Crystal	Symmetry	Case	Method	Remark	Maximum local spin moment [Bohr magnetons]	measured
monoclinic intermetallic HfPt4Ni3	C2/m, #12	-	r2SCAN+rVV10	-	0.972	-
FeCl4	Cmmm	-	DFT-r2SCAN	-	3.373	-
monoclinic Na2Te3Mo3O16	C2, #5	neutral O vacancy (V_O) (site 6 of 8), 24-atom supercell	r2SCAN+rVV10	doubtful: the result may have an error that comes from the set-up or the analysis	0.479	-
monoclinic hafnium zirconium vanadium selenide HfZrV2Se8	C2/m, #12	-	HSE12s	-	1.843	-
orthorhombic europium hydride EuH2 (010) surface	Pnma, #62	7.3 Å thick	mBEEF	-	6.769	-
trigonal cesium plutonium chloride Cs2PuCl6	P-3m1, #164	-	PBEsol+U	-	4.010	-
cubic intermetallic ZrFeCo4	F-43m, #216	-	r2SCAN+rVV10	-	3.097	-
Sr2Sb2O7 weberite	-	neutral Sb vacancy (V_Sb) (site 1 of 2), 44-atom supercell	DFT-HSE06	doubtful: two programs disagree under PBEsol	0.883	-
orthorhombic MnCuRbTeS	C222_1, #20	-	HLE17	not the ground state	4.429	-
tetragonal nickel tantalum oxide NiTa2O6	P4_2/mnm, #136	-	HLE16	-	1.523	ordered moment = 1.93 μB (tri-rutile, for Ni, 2 K, neutron powder diffraction)
cubic Ca3PBr3	Pm-3m, #221	Cu dopant on a Ca site (Cu_Ca), Cu doping level: 4.76%	DFT-r2SCAN	doubtful: differences from other cells or methods may come from unequal k-meshes, smearings or other settings	0.598	-
trigonal intermetallic Mg2MnPd3 (10-10) surface	P-3m1, #164	7.6 Å thick	DFT-r2SCAN	not the ground state; doubtful: the result may have an error that comes from the set-up or the analysis	4.424	-